Simulation summary

With LDA, we obtain for the Au-Ag-In compound Au3AgIn5 (I-4m2) a volume of 22.2 Å³/atom.
Calculations on the Rh-Ni compound RhNi4 (I4/mmm) with LDA+SOC yield a theoretical band gap of 0.00 eV.
Calculations on the La-Ni-Mn-Sn compound La2Ni3MnSn4 (P-4m2) with r²SCAN (remark: not the ground state) yield a magnetic moment of 0.40 μB/atom.
With HISS, we obtain for ordered TaCoSi0.5Ge0.5 (Pm) a theoretical band gap of 0.00 eV.
Calculations on the thallium nickel scandium fluoride TlNiScF6 (P312) with optB88-vdW yield a volume of 16.5 Å³/atom.
Calculations on the magnesium lead mercury selenide Mg2PbHg4Se7 (R3m) with PBEsol yield a volume of 29.4 Å³/atom.
With BEEF-vdW, we obtain for δ3-molybdenum mononitride a volume of 10.2 Å³/atom. Experimentally, it has a volume of 10.01 Å³/atom (diffraction).
Calculations on Au2HgSiSeTe3 (P1) with HSE06 yield a theoretical smallest direct gap of 0.624 eV.
With r²SCAN, we obtain for the zirconium hafnium chromium nitride Zr4HfCrN6 (C2/m) a bulk modulus of 166 GPa.
Calculations on the Hf-Ni compound HfNi3 (Pmmn) (in the unit cell of NbNi3) with r2SCAN-L yield a density of states within about 0.2 eV of the Fermi level of 0.488 states/eV per atom.
Calculations on Li4Sr4Bi3Sb (I4mm) (+0.75% uniaxial strain along [100]) with HSE06 yield a volume of 29.0 Å³/atom.
Calculations on Zn2BiSbO6 (R-3) with G0W0+BSE yield a reflectance at 589 nm of 15.13 % and a refractive index at 589 nm of 2.273.
With rVV10, we obtain for C6H6GaIO2 (P-1) a bulk modulus of 12 GPa.
Calculations on Li2GeSe3 (Cm) with HSE06 yield a theoretical smallest direct gap of 0.739 eV.
Calculations on ordered RbMg0.5Cd0.5F3 (Fm-3m) (ε_biax = -1% in the (001) plane) with r²SCAN (remark: doubtful: two programs disagree under PBEsol) yield a hole mass (harmonic mean over directions) of 7.344 m_e.
With r²SCAN, we obtain for the Ru-In-Pb compound Ru2In3Pb (Pmmm) a density of states within about 0.4 eV of the Fermi level of 0.544 states/eV per atom and an energy relative to the Fmmm order of 2.074 meV/atom.